MgGeN2 (I-42d)
functional: r2SCAN+D3(BJ)-ATM
remark: without LO-TO splitting
ω_max(Γ): 761 1/cm

1T-PdTe2
functional: PET-OMAD-S (machine-learned potential)
incompressibility: 76 GPa
experimental value: bulk modulus = 59 GPa (trigonal layered CdI2-type, powder, 300 K, high-pressure XRD)

Ca3CoC4 (C2/m, no. 12), +1% biaxial strain in the (100) plane
functional: r2SCAN
electronic density of states near the Fermi level (within about 0.2 eV): 0.299 states/eV per atom
total energy per atom referenced to zero strain: 0.819 meV atom⁻¹
average in-plane normal stress (+ tensile, − compressive): 0.817 GPa

CaIn3 (Fm-3m, no. 225)
functional: PBEsol
frequency of the lowest Γ-point optical mode (negative values denote imaginary frequencies): 84.73 1/cm

Sn3Pb2Si3 (P3m1, no. 156)
functional: AM05
volume per atom: 30.6 Å3/atom

NaCu3SSe (P3m1, no. 156)
functional: r2SCAN
volume per atom: 21.7 Å3/atom

TaNbV2N4 (Pmm2, no. 25)
functional: r2SCAN
calculated bandgap: 0.00 eV

CaMgO2 (Pmmn, no. 59), +2.4% biaxial strain in the (001) plane
functional: PET-MAD-S 1.6 (machine-learned potential)
total energy per atom referenced to zero strain: 11.48 meV atom⁻¹
average in-plane normal stress (+ tensile, − compressive): 6.406 GPa

Au3AgZn4 (R-3m)
functional: HSE06
calculated bandgap: 0.00 eV

WO3 (P-42_1m, no. 113)
functional: B3LYP
remark: without LO-TO splitting
ω_max(Γ): 1055 1/cm

BaSrZn2O2S2 (P3m1, no. 156)
functional: MACE-MPA-0 (machine-learned potential)
modulus of rigidity (Hill average): 25.98 GPa
E_Hill: 67.58 GPa
elastic stiffness c11: 92.11 GPa
elastic stiffness c12: 41.31 GPa
elastic stiffness c13: 38.97 GPa
elastic stiffness c33: 86.02 GPa

Sc5YN6 (P2/m)
functional: r2SCAN
frequency of the lowest Γ-point optical mode (negative values denote imaginary frequencies): 160.0 1/cm

NiAuSn4 (P4/mmm, no. 123)
functional: r2SCAN
ρ_0λ along c: 11.45 10⁻¹⁶ Ω m²

V4Se4Br3Cl (Cm, no. 8)
functional: r2SCAN+D3(BJ)
volume per atom: 22.6 Å3/atom

ZnTiO3 (Cmc2_1, no. 36)
functional: r2SCAN+D3(BJ)
average high-frequency dielectric constant: 5.485
static refractive index n(0) averaged over directions: 2.342

Y2PdAg (P4/mmm)
functional: r2SCAN
remark: without LO-TO splitting
ω_max(Γ): 173 1/cm

Pb2CdSSe2 (I4mm, no. 107)
functional: r2SCAN
calculated smallest direct gap: 1.160 eV

ZrV2C (P6_3/mmc, no. 194)
functional: HSE06
electronic density of states near the Fermi level (within about 0.2 eV): 0.809 states/eV per atom

C49-TiSi2, +3% uniaxial strain along [001]
functional: PET-OMat-S (machine-learned potential)
total energy per atom referenced to zero strain: 8.495 meV atom⁻¹
uniaxial stress (tension positive): 6.286 GPa

PdIn (Pm-3m)
functional: LDA
volume per atom: 16.6 Å3/atom

delafossite AgGaO2 (R-3m, no. 166), -1% uniaxial strain along [11-20]
functional: HSE06
calculated smallest direct gap: 3.423 eV
total energy per atom referenced to zero strain: 0.820 meV atom⁻¹
uniaxial stress (tension positive): -2.208 GPa
experimental value: unstrained AgGaO2 (β, cristobalite structure, Pna21): band gap = 2.18 eV

AgCuAl (Fmmm)
functional: PBEsol
electronic density of states near the Fermi level (within about 0.2 eV): 0.330 states/eV per atom
Drude plasma energy ħω_p averaged over directions: 7.161 eV
orientationally averaged ρλ figure of merit: 9.670 10⁻¹⁶ Ω m²

C3BrN (P21/m)
functional: r2SCAN+D3(BJ)
remark: doubtful: it relaxed to a cell whose proportions differ from the given one's by over 8%
heat of formation: 0.68 eV/atom

In2GaTeSe2 (P3m1, no. 156)
functional: rVV10
modulus of rigidity (Hill average): 14.18 GPa
E_Hill: 36.33 GPa
elastic stiffness c11: 61.37 GPa
elastic stiffness c12: 19.62 GPa
elastic stiffness c13: 14.68 GPa
elastic stiffness c33: 37.20 GPa

BaMg2Sb2 (P-3m1, no. 164)
functional: HSE06
calculated bandgap: 1.37 eV

NaPt2Se3 (R-3m, no. 166)
functional: HSE06
calculated smallest direct gap: 1.472 eV
m_h* (harmonic average over directions): 0.677 m_0
modulus of rigidity (Hill average): 14.41 GPa
E_Hill: 37.89 GPa
elastic stiffness c11: 95.02 GPa
elastic stiffness c12: 31.42 GPa

LaLi2InO4 (P-3m1)
functional: PBEsol
elastic stiffness c11: 135.0 GPa
elastic stiffness c12: 74.62 GPa
elastic stiffness c13: 52.78 GPa
elastic stiffness c33: 195.8 GPa
elastic stiffness c44: -1.92 GPa

OsSi4Sb4 (P1)
functional: PET-OMAD-S (machine-learned potential)
heat of formation: 0.06 eV/atom

SrMg5P4 (P-3m1, no. 164)
functional: r2SCAN
incompressibility: 63 GPa

downeyite (SeO2), +0.75% shear strain between [110] and [001]
functional: r2SCAN+D3(BJ)
average nearest-neighbor distance: 1.687 Å
distance from selenium to the closest atom in its first coordination shell: 1.629 Å
distance from selenium to the furthest atom in its first coordination sphere: 1.805 Å

CuAuSn (I4mm)
functional: SevenNet-0 (machine-learned potential)
incompressibility: 96 GPa

Ta (Im-3m), +2.25% shear strain between [110] and [001]
functional: EAM (force field)
total energy per atom referenced to zero strain: 2.489 meV atom⁻¹
shear stress component: 1.982 GPa